{"formula": "Ba2AgSi3", "sg": "No. 70", "case": "uniaxial [001] strain of +1.2%", "xc": "DFT-PBE", "distance from barium to the furthest atom in its first coordination sphere [Å]": 3.638, "mean ε_trans [%]": -0.190}
{"formula": "AgNi2Al", "sg": "F-43m", "xc": "optB88-vdW", "cell volume per atom [Å³ per atom]": 13}
{"formula": "SiGe7", "sg": "No. 8", "xc": "DFT-r2SCAN", "calculated band gap [eV]": 0.2}
{"formula": "rock-salt CdS", "sg": "No. 225", "case": "3 GPa", "xc": "PET-MAD-S 1.6 (machine-learned potential)", "cell volume per atom [Å³ per atom]": 20, "experiment": "CdS (F-43m) at ambient pressure: volume = 24.81 Å³/atom (diffraction)"}
{"formula": "SnPbSi6", "sg": "No. 160", "xc": "GFN1-xTB (tight binding)", "compression modulus [GPa]": 46}
{"formula": "monoclinic MoTe2", "case": "-2.4% (001) biaxial strain, out-of-plane dimension fixed", "xc": "PBE+D3(BJ)", "calculated band gap [eV]": 0.0, "experiment": "MoTe2 (P21/m): band gap = 0.01 eV (film, 1 layer, Arrhenius fit of resistance near charge neutrality)"}
{"formula": "GeInSbSe4", "sg": "No. 119", "case": "at the lattice parameters of GeBiSbSe4", "xc": "DFT (LDA)", "avg. NN distance rNN [Å]": 2.796, "mean distance d_avg of the 6 nearest atoms from the In site [Å]": 2.820}
{"formula": "Sc2InAl2N5", "sg": "R3m", "xc": "DFT-PBE", "average electron effective mass [mₑ]": 0.47}